Experiment gives Hf2Au (I4/mmm) a volume of 20.19 Å³/atom (diffraction).
Q: What does PBE give for Hf2Au in I4/mmm, no. 139?
A: The mean atomic volume is 20.4 Å³/atom.

Task: estimate the PBEsol result for HgMg3S2Te2 in P3m1 (remark: doubtful: the gap is so narrow that the bands may be crossed or inverted).
Answer: theoretical E_g^dir 0.134 eV

Q: What does PBEsol give for titanium monosilicide in Cmmm, no. 65 (+1.5% (001) biaxial strain)?
A: The maximum first-shell Ti–neighbour separation r_max is 2.800 Å and the strain perpendicular to the (001) plane is -1.163 %.

Task: estimate the Tersoff (force field) result for ordered Si0.5Ge0.5 in P63mc, no. 186 (-3% (0001) biaxial strain).
Answer: E_strained − E_unstrained 25.33 meV per atom and average in-plane stress (tensile positive) -6.545 GPa

Q: What does PET-OMat-S (machine-learned potential) give for LiNiP in Pnma, no. 62 (remark: without LO-TO splitting)?
A: The highest Γ-point phonon frequency is 409 cm-1.

Task: estimate the PBE result for zinc carbonate in R-3c, no. 167 (lattice parameters set to CdCO3 values) (remark: without LO-TO splitting).
Answer: highest Γ-point phonon frequency 1266 cm-1

Task: estimate the PBEsol result for SiTiN in Pmn21.
Answer: formation energy from the elements -0.64 eV per atom

Q: What does PET-MAD-S 1.6 (machine-learned potential) give for Hf3Mo3C2N4 in P3m1, no. 156 (+0.75% (11-20) biaxial strain)?
A: The E_strained − E_unstrained is 2.031 meV per atom and the average in-plane stress (tensile positive) is 3.991 GPa.

Task: estimate the PBE+D3(BJ) result for AuBiS2 in P3m1, no. 156.
Answer: mean density of states in a window of roughly ±0.2 eV centred on E_F 0.258 states/eV per atom and mean Fermi velocity ⟨v_F⟩ 4.909 10⁵ m/s

Q: What does LDA give for SbMnO3 in I4mm, no. 107?
A: The maximum site-projected spin moment is 3.559 Bohr magnetons.

Q: What does PBE give for ordered SnS0.5Se0.5 in R-3m, no. 166 (-1% (10-10) biaxial strain)?
A: The min. optical phonon freq. at Γ (imag. as negative) is -47.04 cm-1.

Task: estimate the SevenNet-l3i5+D3(BJ) (machine-learned potential) result for ScInAlN3 in Imm2 (+0.8% uniaxial strain along [001]).
Answer: mean atomic volume 10.8 Å³/atom

Task: estimate the LDA result for GaGeSbSe4 in I-4m2, no. 119 (under 6 GPa pressure).
Answer: relative volume change -7.582 %

Task: estimate the PW91+SOC result for an atomically thin sheet of LaYGeI2 (both in-plane lattice constants changed by +0.75%) (remark: doubtful).
Answer: ionization energy 4.82 eV

Q: What does PBEsol give for ordered Sn0.25Ge0.375Si0.375 in Cm, no. 8 (uniaxially strained by +1.2% along [100])?
A: The maximum first-shell Sn–neighbour separation r_max is 2.782 Å and the average lateral strain is -0.229 %.

Task: estimate the SevenNet-0 (machine-learned potential) result for KLiTa2O6 in C2 (+1% biaxial strain in the (010) plane).
Answer: E_strained − E_unstrained 1.113 meV per atom and average in-plane stress (tensile positive) 1.232 GPa

Task: estimate the PET-OMat-S (machine-learned potential) result for Be2Mn in P63/mmc, no. 194.
Answer: formation energy from the elements -0.30 eV per atom

Q: What does WC give for an atomically thin sheet of copper(II) chloride (remark: doubtful)?
A: The net magnetization is 0.04 μB per atom.

Q: What does PBE give for InGa2AlP4 in Pm (+0.5% biaxial strain in the (010) plane)?
A: The mean atomic volume is 22.3 Å³/atom.

Q: What does PET-OMat-S (machine-learned potential) give for GeSiCSn in P3m1, no. 156?
A: The mean atomic volume is 18.4 Å³/atom.

When GeBi2Te4 (R-3m) at ambient pressure is measured, the band gap is 0.2 eV (0 K).
Q: What does SCAN give for GeBi2Te4 in I-4m2, no. 119 (under 2 GPa pressure)?
A: The theoretical bandgap is 0.00 eV.

Task: estimate the r2SCAN result for an atomically thin sheet of SnSSe (remark: doubtful).
Answer: ionization energy 5.84 eV

Q: What does PBEsol give for Ti2IrPtSi4 in Pm?
A: The mean density of states in a window of roughly ±0.2 eV centred on E_F is 0.448 states/eV per atom.

Q: What does PET-OMat-S (machine-learned potential) give for Fe4PtPdNi2 in Pmm2?
A: The compression modulus is 148 GPa.

Q: What does MACE-MPA-0 (machine-learned potential) give for TaNb2CN2 in C2/m, no. 12 (remark: without LO-TO splitting)?
A: The highest Γ-point phonon frequency is 643 cm-1.

Q: What does PBE+U give for calcite-type cobalt carbonate (uniaxially strained by +1.5% along [0001])?
A: The maximum site-projected spin moment is 2.768 Bohr magnetons.

Task: estimate the rVV10 result for WMoSTe3 in P3m1 (+1% uniaxial strain along [1-100]).
Answer: cell length a 3.517 Å, unit-cell edge length c 13.79 Å, density 7.857 g/cm3, mean distance to the closest neighbouring atom 2.664 Å, shortest Mo–X distance (X in the first shell) 2.744 Å and maximum first-shell Mo–neighbour separation r_max 2.756 Å

Q: What does r2SCAN give for Re2Mn4O9 in P-3c1, no. 165?
A: The net magnetization is 0.00 μB per atom.

Task: estimate the LDA result for indium monotelluride in C2/m, no. 12 (under 1.5 GPa pressure).
Answer: mean density of states in a window of roughly ±0.2 eV centred on E_F 0.319 states/eV per atom and mean Fermi velocity ⟨v_F⟩ 6.211 10⁵ m/s

Q: What does rev-vdW-DF2 give for ordered Sc0.5Al0.5N in Pna21, no. 33?
A: The theoretical E_g^dir is 3.061 eV.

Q: What does PBEsol give for Pb2TiSnO6 in P4mm?
A: The mean atomic volume is 13.0 Å³/atom.

Q: What does AM05 give for Y2ZnP2Br2 in R3m, no. 160 (lattice parameters set to Y2CdP2Br2 values) (remark: doubtful: the gap is so narrow that the bands may be inverted)?
A: The effective mass of electrons is 0.21 m₀.